* β-TiAl2O5 [Cmcm]: DFT (PBEsol) calculated band gap 3.02 eV
* BaS2 [I4/mcm], (001) plane strained biaxially by +1%: DD-r2SCANH calculated band gap 2.97 eV [measured: BaS2 (C2/c): band gap = 2.72 eV (nanostructure, diffuse reflectance)]
* LaIrZn [P-6m2], +2.4% uniaxial strain along [1-100], other dimensions held: HSEsol calculated band gap 0.00 eV
* La2Sc2Si2N [I4/mmm]: HSE06 hybrid DFT calculated band gap 0.00 eV
* InLaTe2 [R3m], under uniaxial strain of +2% in the [11-20] direction, other dimensions fixed: HSE06 hybrid DFT calculated band gap 1.08 eV
* Ti6N [P-31m], (0001) plane strained biaxially by +0.5%: r2SCAN meta-GGA calculated band gap 0.00 eV
* PtSnTiS6 [R3], (0001) plane strained biaxially by +2.4%: HSE06+D3(BJ) calculated band gap 0.83 eV
* RuHfZr [I4mm]: HSE06 hybrid DFT calculated band gap 0.00 eV
* Ni3W [Pm-3n]: DFT-LDA calculated band gap 0.00 eV
* RhAlBr6 [C2]: r2SCAN meta-GGA calculated band gap 1.94 eV
* SnS [P21/m]: HSE06 hybrid DFT calculated band gap 0.66 eV [measured: SnS (orthorhombic, Pnma): band gap = 1.1 eV (approximate)]
* Ta2W3Mo [Amm2]: DFT (PBEsol) calculated band gap 0.00 eV
* NiSe6I2 [P-1]: SCAN calculated band gap 0.53 eV
* SrAgBi [P-6m2]: HSE06 hybrid DFT calculated band gap 0.00 eV
* InPd7 [I4/mmm], under uniaxial strain of +3% in the [100] direction, other dimensions fixed: HSE06 hybrid DFT calculated band gap 0.00 eV
* Sc6As2PSe3 [C2/m], uniaxial [100] strain of +2.4%: r2SCAN meta-GGA calculated band gap 0.00 eV
* Al6IrAgNi2Pt2 [I4mm]: HSE06 hybrid DFT calculated band gap 0.00 eV
* In5AgS8 [F-43m]: HSE06 hybrid DFT calculated band gap 1.01 eV [measured: In5AgS8 (cubic spinel, Fd-3m): band gap = 1.8 eV (300 K, direct)]
* NbTaY2O8 [P2]: HSE06 hybrid DFT calculated band gap 5.26 eV
* In2TeS [Pmn21], +2% uniaxial strain along [001], other dimensions held: B3LYP calculated band gap 2.04 eV
* ZnPd3 [Pm-3m], (001)-plane biaxial strain: +1.5%, cell clamped out of plane: HSE06 hybrid DFT calculated band gap 0.00 eV
* VRu2Zn [P4/mmm], -1.5% uniaxial strain along [110], other dimensions held: HSE06 hybrid DFT calculated band gap 0.00 eV
* SnCd2Se4 [I-42m]: DFT-LDA calculated band gap 0.69 eV
* Os2LaSi2 [I4/mmm]: HISS calculated band gap 0.00 eV